Calculated properties

Compound & Space group & System & Theory & Remark & Result & measured \\
\hline
AsIIr & - & isolated sheet, biaxially strained in plane by +1.5% & WC & - & average DOS within approximately ±0.2 eV of the Fermi level 0.815 states/eV per atom & - \\
ruthenium cobalt platinum silicide (RuCoPtSi6) & Imm2, no. 44 & (100) plane strained biaxially by +1% & PBE & - & average DOS within approximately ±0.2 eV of the Fermi level 0.392 states/eV per atom; strain-induced change in total energy 1.659 meV per atom; average in-plane normal stress (+ tensile, − compressive) 1.694 GPa & - \\
CPTiW & R3m, no. 160 & (10-10) plane strained biaxially by +1.2% & PBEsol & - & average DOS within approximately ±0.2 eV of the Fermi level 0.537 states/eV per atom; ⟨vF⟩ 3.826 10⁵ m/s; strain-induced change in total energy 4.772 meV per atom; average in-plane normal stress (+ tensile, − compressive) 4.967 GPa & - \\
titanium tin tantalum selenide (TiSnTaSe6) & - & isolated sheet, using the TiSnTaS6 cell parameters & optB88-vdW & - & average DOS within approximately ±0.2 eV of the Fermi level 0.234 states/eV per atom & - \\
scandium cadmium niobium oxide (ScCd2NbO6) & P4/mmm, no. 123 & - & PW91 & doubtful & average DOS within approximately ±0.2 eV of the Fermi level 0.035 states/eV per atom & - \\
NbSSe3W & - & isolated sheet, biaxially strained in plane by +0.8% & PBE & - & average DOS within approximately ±0.2 eV of the Fermi level 0.582 states/eV per atom & - \\
SnGe & P63mc & - & PBE & doubtful & average DOS within approximately ±0.2 eV of the Fermi level 0.036 states/eV per atom & - \\
platinum monogermanide & Pm-3m, no. 221 & - & r2SCAN & - & average DOS within approximately ±0.2 eV of the Fermi level 0.456 states/eV per atom; ⟨vF⟩ 8.395 10⁵ m/s & - \\
GeHfNZr & R3m, no. 160 & using the ZrHfSiN cell parameters & r2SCAN & - & average DOS within approximately ±0.2 eV of the Fermi level 0.378 states/eV per atom; ⟨vF⟩ 6.483 10⁵ m/s & - \\
niobium tungsten sulfide (NbWS4) & - & isolated sheet, uniaxially strained in-plane by +2%, normal to a shortest lattice vector & LDA & - & average DOS within approximately ±0.2 eV of the Fermi level 0.453 states/eV per atom & - \\
strontium palladium zinc silicide (Sr2PdZnSi6) & Cm, no. 8 & at 20 GPa & PBEsol & - & average DOS within approximately ±0.2 eV of the Fermi level 0.218 states/eV per atom & - \\
hafnium titanium molybdenum silicide (Hf2TiMoSi4) & Pm, no. 6 & (001) plane strained biaxially by +2% & revPBE & - & average DOS within approximately ±0.2 eV of the Fermi level 0.593 states/eV per atom & - \\
Ta5Al2C3 & R-3m & - & AM05 & - & average DOS within approximately ±0.2 eV of the Fermi level 0.198 states/eV per atom & - \\
Zr-Ti compound ZrTi & Pm-3m, no. 221 & at 5 GPa & rSCAN & - & average DOS within approximately ±0.2 eV of the Fermi level 1.909 states/eV per atom; ⟨vF⟩ 3.384 10⁵ m/s & - \\
dyscrasite (Ag3Sb) & Pmm2, no. 25 & - & PBEsol & - & average DOS within approximately ±0.2 eV of the Fermi level 0.282 states/eV per atom; ⟨vF⟩ 9.552 10⁵ m/s & - \\
Mg-Lu-In-Al compound MgLuIn3Al3 & P-4m2, no. 115 & - & PBEsol & - & average DOS within approximately ±0.2 eV of the Fermi level 0.428 states/eV per atom & - \\
Mn2STe & R-3m & - & r2SCAN & not the ground state & average DOS within approximately ±0.2 eV of the Fermi level 0.412 states/eV per atom; ⟨vF⟩ 4.554 10⁵ m/s; spin polarization near the Fermi level -3.94 %; largest single-site spin moment (m_max) 4.325 μ_B & - \\
scandium chromium carbide (ScCrC2) & P63/mmc, no. 194 & - & MS2 & - & average DOS within approximately ±0.2 eV of the Fermi level 0.415 states/eV per atom & - \\
C3GeSi2 & P3m1, no. 156 & - & PBE & - & average DOS within approximately ±0.2 eV of the Fermi level 0.232 states/eV per atom & - \\
magnesium stannide & Fm-3m, no. 225 & using the Mg2Pb cell parameters & PBEsol & - & average DOS within approximately ±0.2 eV of the Fermi level 0.101 states/eV per atom & - \\
neodymium cuprate & I4/mmm, no. 139 & (001) plane strained biaxially by +0.75% & r2SCAN & - & average DOS within approximately ±0.2 eV of the Fermi level 1.241 states/eV per atom; spin polarization near the Fermi level 93.34 %; largest single-site spin moment (m_max) 2.827 μ_B; strain-induced change in total energy 1.830 meV per atom; average in-plane normal stress (+ tensile, − compressive) 2.930 GPa & unstrained Nd2CuO4 (I4/mmm): ordered moment = 1.3 μB (for Nd, 0.4 K, neutron diffraction) \\
HgSeSnTe & P4/mmm, no. 123 & - & PBEsol & - & average DOS within approximately ±0.2 eV of the Fermi level 0.375 states/eV per atom; ⟨vF⟩ 6.540 10⁵ m/s & - \\
Ga2PSb & R3m, no. 160 & using the Ga2PAs cell parameters & PBE & doubtful & average DOS within approximately ±0.2 eV of the Fermi level 0.030 states/eV per atom & - \\
tantalum tungsten nitride (TaWN2) & Imm2, no. 44 & - & PBEsol & - & average DOS within approximately ±0.2 eV of the Fermi level 0.352 states/eV per atom; ⟨vF⟩ 5.413 10⁵ m/s & - \\
CN2Ta2Ti & P-6m2, no. 187 & - & LDA & - & average DOS within approximately ±0.2 eV of the Fermi level 0.680 states/eV per atom; largest single-site spin moment (m_max) 0.000 μ_B & - \\
Ca-Zn-Sn compound CaZnSn2 & P4/mmm, no. 123 & - & PBEsol+D3(BJ) & - & average DOS within approximately ±0.2 eV of the Fermi level 0.478 states/eV per atom & - \\
TeMoSe6 & P4/mmm & at 5 GPa & revTPSS & - & average DOS within approximately ±0.2 eV of the Fermi level 0.651 states/eV per atom & - \\
Co-Pd-Ni compound Co3Pd4Ni3 & Cm, no. 8 & -2.4% uniaxial strain parallel to [100] & r2SCAN & - & average DOS within approximately ±0.2 eV of the Fermi level 1.018 states/eV per atom; spin polarization near the Fermi level -72.85 %; largest single-site spin moment (m_max) 2.172 μ_B & - \\
AlAsInN & R3m, no. 160 & - & PBEsol & - & average DOS within approximately ±0.2 eV of the Fermi level 0.099 states/eV per atom & - \\
Sc-Zn-Pb compound Sc2ZnPb & P4/mmm, no. 123 & +3% uniaxial strain parallel to [100] & PBE & - & average DOS within approximately ±0.2 eV of the Fermi level 0.674 states/eV per atom; ⟨vF⟩ 3.025 10⁵ m/s & - \\
Ag-In-Bi compound Ag3In3Bi2 & Pm, no. 6 & at 6 GPa & SCAN & - & average DOS within approximately ±0.2 eV of the Fermi level 0.342 states/eV per atom & - \\
Au-Ni-Ag-Sn compound AuNi3Ag2Sn2 & Pmm2, no. 25 & - & PBE & - & average DOS within approximately ±0.2 eV of the Fermi level 0.553 states/eV per atom & - \\